We ran PBEsol on Co substituting for Ni in CeNi2Ge2 (I4/mmm) (25% Co) and found that its unit-cell parameter a is 4.056 angstrom, its lattice parameter c is 9.730 angstrom, its average distance from the dopant site to its 4 nearest neighbors is 2.341 angstrom and its volume change per atom is -0.215 %. We ran PBEsol on K5CuBi2 (R-3m) and found that its V/N is 37 Å^3/atom. We ran MS-PBEl on a neutral Ir vacancy (14-fold site) in Ir3RhIn4 (I4/mmm) (32-atom cell, from the pure elements) (remark: doubtful: it includes the strain energy of another functional's geometry) and found that its ΔE_f is -0.4 eV. We ran HSE06 on a (11-20) slab of LaSF (No. 187) (12.3 Å film) and found that its theoretical minimum direct band gap is 2.826 eV. As measured, bulk LaSF (P4/nmm) has a band gap of 2.71 eV (powder, diffuse reflectance). We ran r²SCAN on a (10-10) slab of intermetallic MgPtSn (No. 189) (17.2 Å film) (remark: doubtful) and found that its average DOS within approximately ±0.2 eV of the Fermi level is 0.327 states/eV per atom. When Sc7TaPt2Pd4Zn2 (Cm) (close pair) is calculated with r²SCAN (remark: doubtful: the cells may differ in a second way, such as a distortion that only some of them made, so their differences needn't come from the stated change), the pair interaction energy (negative = attractive) is -0.190 eV. When intermetallic MgZrRh (No. 62) is calculated with r²SCAN, the unit-cell parameter a is 5.609 angstrom, the lattice parameter b is 4.732 angstrom, the lattice parameter c is 8.211 angstrom, the ρ is 6.657 g/cm^3, the mean distance to the closest neighbouring atom is 2.667 angstrom and the min. internuclear distance is 2.666 angstrom. When a neutral helium interstitial (He_{i}) in sodium lutetium ruthenium hydride (NaLuRuH6) (No. 216) (36-atom cell) is calculated with r²SCAN, the largest displacement of a host atom is 0.033 angstrom. When a neutral Co-on-Hf antisite (next to 12 Co, 3 Cu and 1 Hf) in Hf3Co8Cu (R3m) (36-atom cell) is calculated with r²SCAN, the average DOS within approximately ±0.4 eV of the Fermi level is 0.853 states/eV per atom, the spin polarisation in the vicinity of the Fermi level is -50.57 %, the total magnetization of the cell is 33.65 Bohr magnetons and the largest local magnetic moment (spin contribution) is 2.053 Bohr magnetons. When intermetallic Mg3La4Sc (No. 123) is calculated with PBEsol, the average DOS within approximately ±0.2 eV of the Fermi level is 1.166 states/eV per atom, the polycrystalline shear modulus in the Voigt-Reuss-Hill approximation is 20.27 GPa, the Young's modulus E in the Hill approximation is 51.48 GPa, the elastic stiffness constant C11 is 50.02 GPa, the elastic stiffness constant C12 is 30.10 GPa and the elastic stiffness constant C13 is 32.27 GPa. We ran PBEsol+D3(BJ) on the (100) surface of GaAl2As3 (Cmc21) (12.0 Å film) and found that its ionisation energy is 5.2 eV. We ran PBEsol+D3(BJ) on neutral antisite bismuth on the bromine sublattice (Bi_{Br}) in cesium strontium bismuth bromide (CsSrBiBr6) (No. 149) (27-atom cell) and found that its total magnetization of the cell is 1.999 Bohr magnetons and its largest local magnetic moment (spin contribution) is 0.809 Bohr magnetons. When an iodine atom occupying a selenium lattice site (I_{Se}) (6-fold site) in bismuth selenide (Bi3Se4) (No. 166) (1 in 16) is calculated with MACE-MPA-0 (machine-learned potential) (remark: doubtful: it includes the strain energy of another functional's geometry), the energy of substitution is 0.8 eV. We ran r²SCAN on Zn2Cd3MgTe3Se3 (No. 8) and found that its hole conductivity effective mass (directional harmonic mean) is 0.331 m0 and its energy of mixing ΔE_mix (reference states: MgCd3Zn2Se6 and MgCd3Zn2Te6, both in space group Cm) is 14.88 meV/atom. We ran PBEsol on Pb substituting for In in Fr2ScInBr6 (Fm-3m) (1 in 4) and found that its total magnetization of the cell is 1.001 Bohr magnetons and its largest local magnetic moment (spin contribution) is 0.157 Bohr magnetons. When a neutral Si vacancy in ZrWCoSi2 (I-4m2) (25-atom cell) is calculated with r²SCAN, the average DOS within approximately ±0.4 eV of the Fermi level is 0.689 states/eV per atom, the spin polarisation in the vicinity of the Fermi level is -11.74 %, the total magnetization of the cell is 5.136 Bohr magnetons and the largest local magnetic moment (spin contribution) is 1.102 Bohr magnetons. When a neutral Br vacancy in NbCl2BrI (Immm) (30-atom cell) is calculated with r2SCAN+D3(BJ), the average outward breathing displacement of the defect's nearest neighbours is 0.480 angstrom and the largest displacement of a host atom is 0.548 angstrom. When a (101) slab of intermetallic La2Ni2Ag (No. 127) (11.8 Å film) is calculated with PBEsol, the surface formation energy is 1.2 J/m2. When an iodine atom occupying a bromine lattice site (I_{Br}) (next to 2 Lu) in a sheet of ScLuS2Br2 (1 in 12) is calculated with r²SCAN (remark: doubtful), the CBM depth below vacuum is 4.4 eV. When a (110) slab of intermetallic Sc4AgZn (No. 123) (9.2 Å film) is calculated with r2SCAN+rVV10, the theoretical band-gap energy is 0.0 eV. We ran r2SCAN+D3(BJ)-ATM on a magnesium atom occupying an indium lattice site (Mg_{In}) (6-fold site) in intermetallic Sr2In (No. 157) (1 in 9) and found that its average DOS within approximately ±0.4 eV of the Fermi level is 0.883 states/eV per atom. We ran PBEsol on Ni2Pd2AsP (No. 99) and found that its unit-cell parameter a is 3.611 angstrom, its lattice parameter c is 6.053 angstrom, its ρ is 9.177 g/cm^3, its mean distance to the closest neighbouring atom is 2.305 angstrom and its average distance from Pd to the nearest atom is 2.360 angstrom. When a neutral Li interstitial in KNaTeBr6 (P312) (27-atom cell) is calculated with r²SCAN, the largest displacement of a host atom is 0.417 angstrom. When a nitrogen atom occupying an oxygen lattice site (N_{O}) (site 1 of 3) in aluminum hafnium niobium oxide (AlHfNbO6) (No. 102) (4.17% N) is calculated with HSE06, the unit-cell parameter a is 4.661 angstrom, the lattice parameter c is 9.135 angstrom, the average distance from the dopant site to its 3 nearest neighbors is 2.074 angstrom and the volume change per atom is 0.426 %.